Within DFT-PBE, Al2NP (Pmc21) is found to have a mean electron effective mass of 0.24 m_e. Na2YTe2F (Cmmm) was studied in DFT-PBEsol, where its volume equals 27.8 Å³/atom. Within vdW-DF-cx, monoclinic AgSbCl4 (C2/m, No. 12) (remark: doubtful) is found to have a hole mass (harmonic mean over directions) of 2.086 m_e. Within DFT (r2SCAN), tetragonal Pb3Sc2O5F2 (I4/mmm, No. 139) (remark: doubtful) is found to have a mean electron effective mass of 0.43 m_e. trirutile Li2TiF6 (-4.5% biaxial strain parallel to (001), zero out-of-plane strain) was studied in DFT-PBEsol, where its mean distance to the nearest neighbour equals 1.867 Å, its shortest distance from Ti to its first shell of neighbours equals 1.849 Å and its longest distance from Ti to its first shell of neighbours equals 1.866 Å. Within HSEsol, trigonal In3GaSe3S (P3m1, No. 156) (at p = 4 GPa) is found to have a computed smallest direct gap of 1.383 eV. Within DFT-PBEsol, PdTe2 (P-3m1) (at 4 GPa) is found to have a lowest optical phonon at the zone centre (negative if imaginary) of 93.86 cm⁻¹. When InN (F-43m) is measured, the highest zone-centre phonon is 457 cm⁻¹ (film, Raman scattering). rock-salt InN was studied in DFT-PBE (remark: without LO-TO splitting), where its highest zone-center phonon frequency equals 248 cm-1.